Pb₂SnMgSe₄ [Pm] by PBEsol → atomic volume 30.2 Å3/atom
sulphur (S) [P3₂21] by PET-OMat-S+D3(BJ) (machine-learned potential) (remark: doubtful: it relaxed to a cell whose proportions differ from the given one's by over 8%) → atomic volume 23.3 Å3/atom [experiment: S (Fddd): volume 25.52 Å³/atom (diffraction)]